DFT results

Crystal	Space group	System	Theory	Remark	Result	measured
MgRu<sub>2</sub>Sc<sub>3</sub>	P4/mmm	-	r2SCAN meta-GGA	-	total magnetic moment per atom 0.00 Bohr magnetons per atom	-
AgAl<sub>5</sub>S<sub>8</sub>	P-4	-	r2SCAN meta-GGA	-	total magnetic moment per atom 0.00 Bohr magnetons per atom	-
CdMg<sub>2</sub>S<sub>4</sub>Zn	Pmn2<sub>1</sub>	temperature: 300	Boltzmann equation in r2SCAN	-	mean κ<sub>lat</sub> at room temperature obtained by solving the phonon Boltzmann equation with r2SCAN force constants 8.08 W/(m·K); lattice thermal conductivity along the least conductive direction at room temperature (r2SCAN) 6.51 W/(m·K); lattice thermal conductivity anisotropy ratio κ<sub>max</sub>/κ<sub>min</sub> at room temperature (BTE, r2SCAN) 1.47; r2SCAN Boltzmann-equation mean phonon linewidth relative to frequency at room temperature 1.22 %; wave-like tunneling fraction of the lattice thermal conductivity at room temperature from the Boltzmann transport equation with r2SCAN 1.80 %	-
Co<sub>15</sub>La<sub>2</sub>Mn<sub>2</sub> (01-12) surface	R-3m	-	r2SCAN meta-GGA	-	surface energy per unit area 1.84 J/m²	-
GaLaTe<sub>2</sub>	R-3m	temperature: 300, grain: 20	Boltzmann equation in the hybrid HSE06	-	mean phonon thermal conductivity at room temperature from Boltzmann transport with the HSE06 hybrid functional 0.86 W/(m·K); lowest directional lattice thermal conductivity at room temperature from the Boltzmann transport equation with HSE06 0.65 W/(m·K); κ<sub>L</sub>,max/κ<sub>L</sub>,min at room temperature (HSE06, BTE) 1.50; average phonon linewidth as a percentage of frequency at room temperature from a BTE calculation at the HSE06 level 5.13 %; fractional contribution of the wave-like channel to κ<sub>ph</sub> at room temperature (BTE, HSE06 force constants) 9.64 %; isotropically averaged κ<sub>ph</sub> for 20 nm grains at room temperature at the HSE06 level 0.590 W/(m·K)	-
tellurobismuthite (Bi<sub>2</sub>Te<sub>3</sub>)	-	-	optB86b-vdW	-	density 7.66 g/cc; formation energy ΔE<sub>cp</sub> relative to the most competing phases -55 meV/atom	density 7.7 g/cm³ (tetradymite)
NiRh<sub>2</sub>Zn<sub>3</sub>	P-3m1	-	r2SCAN meta-GGA	-	electrical resistivity at 300 K 5.2 μΩ-cm	-
N<sub>3</sub>Rb	P4/mmm	-	r2SCANh, of the electrons alone, at long wavelengths	-	optical anisotropy Δn 0.370; refractive index n 1.533	-
Eu<sub>2</sub>AsI	R-3m	-	r2SCAN meta-GGA	-	volume 33.3 Å3/atom	-
CrP	Pnma	-	r2SCAN meta-GGA	-	total magnetic moment per atom 0.00 Bohr magnetons per atom	-
double perovskite AlO<sub>6</sub>Sr<sub>2</sub>Ta	-	-	r2SCAN with independent particles and HSE06's gap, where absorption reaches 1 per μm	-	E(α = 1 μm⁻¹) 5.58 eV	-
AlGeTe<sub>3</sub>	P-31m	-	Boltzmann equation in r2SCAN+rVV10	-	wave-like tunneling fraction of the lattice thermal conductivity at room temperature from the Boltzmann transport equation with r2SCAN 3.87 %; lattice thermal conductivity anisotropy ratio κ<sub>max</sub>/κ<sub>min</sub> at room temperature (BTE, r2SCAN) 4.81; r2SCAN BTE phonon thermal conductivity κ<sub>ph</sub> in the direction of poorest heat conduction at room temperature 1.05 W/(m·K); r2SCAN Boltzmann-equation mean phonon linewidth relative to frequency at room temperature 2.39 %; mean κ<sub>lat</sub> at room temperature obtained by solving the phonon Boltzmann equation with r2SCAN force constants 3.70 W/(m·K)	-
CrB-type BNb	-	-	r2SCAN meta-GGA	-	shear modulus 210 GPa; Young's modulus (Y) 502 GPa	-
Al<sub>2</sub>O<sub>7</sub>Si<sub>2</sub>	C2/c	-	DD-RSH-CAM	-	theoretical bandgap energy 9.69 eV	-
S<sub>3</sub>Sb<sub>16</sub>Se<sub>21</sub>	P-1	-	HSE06+D3	-	volume 25.3 Å3/atom	-
O<sub>8</sub>RaTe<sub>3</sub>	P4<sub>2</sub>/m	-	r2SCAN+rVV10	-	formation energy per atom -1.56 eV/atom	-
CaNi2Ge2	I4/mmm	-	r2SCAN meta-GGA	-	formation energy per atom -0.56 eV/atom	-
BeO<sub>2</sub>Zn	Pna2<sub>1</sub>	-	a fit to the RPA's screening (on r2SCAN's bands)	-	screening wavenumber 1.49 Å⁻¹	-
Au<sub>6</sub>CaSi<sub>2</sub>	P4/mmm	-	r2SCAN meta-GGA	-	formation energy per atom -0.32 eV/atom	-
BiCSc<sub>2</sub>	P6<sub>3</sub>/mmc	-	r2SCAN meta-GGA	-	volume 18.8 Å3/atom	-
CaSnSr	Pnma	-	r2SCAN+rVV10	-	volume 34.5 Å3/atom	volume 35.12 Å³/atom (diffraction)
Bi4TeS5	C2/m	-	r2SCAN+rVV10	-	min. optical phonon freq. 10 cm-1; highest zone-centre phonon wavenumber with the longitudinal-optical (LO) correction 284 cm-1	-
Al<sub>3</sub>Fe<sub>3</sub>Tc<sub>2</sub> (114) surface	Immm	-	r2SCAN meta-GGA	-	workfunction 4.66 eV	-
AlIn<sub>3</sub>P<sub>4</sub>	I-42m	-	r2SCAN with spin-orbit coupling	-	r²SCAN valence-band split-off gap Δ<sub>so</sub> 0.090 eV; r²SCAN spin-splitting energy ΔE at the VBM 0.000 meV; linear spin-splitting coefficient at the valence band maximum (r2SCAN) 0.01 eV Å; proportion of Rashba-type spin texture at the VB edge calculated with r²SCAN 0.00 %; spin splitting at the bottom of the conduction band with the r2SCAN meta-GGA 0.000 meV	-
CsO<sub>6</sub>SbTe	Imma	-	r2SCAN meta-GGA	-	LTC in the direction of easiest heat flow at room temperature from the phonon Boltzmann equation at the r2SCAN level 6.56 W/(m·K)	-
O<sub>4</sub>SbZr	P-1	-	HSE06 hybrid DFT	-	theoretical direct gap E<sub>g</sub>^dir 3.70 eV; theoretical E<sub>g</sub>^SOC 3.64 eV	-
Li3TaO4	P2/c	-	r2SCAN meta-GGA	-	bulk modulus B<sub>0</sub> 101 GPa	-
BiGa2S4	P4/nnc	-	r2SCAN's bands fitted to HSE06's (with spin-orbit coupling)	-	E<sub>g</sub> used (HSE06+SOC) 2.42 eV	-
Li2CaSiO4	I-42m	(001) surface	r2SCAN meta-GGA	may be polar	surface energy per unit area 2.23 J/m²	-
Cu<sub>2</sub>MgS<sub>4</sub>Sn	P-42m	-	r2SCAN meta-GGA	-	volume 20.6 Å3/atom	-
AlCdSbSe	I2<sub>1</sub>2<sub>1</sub>2<sub>1</sub>	-	DD-RSH-CAM with spin-orbit coupling	-	theoretical bandgap energy 1.34 eV	-
GaTe	R3m	-	r2SCAN meta-GGA	-	electron-phonon coupling strength calculated with r2SCAN at a hole concentration of 0.1 per atom 0.25; r2SCAN ω<sub>ln</sub> for hole doping of 0.1 per atom 9.7 meV; superconducting critical temperature T<sub>c</sub> at a hole doping of 0.1 per atom (anisotropic theory, r2SCAN) 0.0 K; superconducting T<sub>c</sub> at 0.1 holes/atom (r2SCAN) 0.0 K	-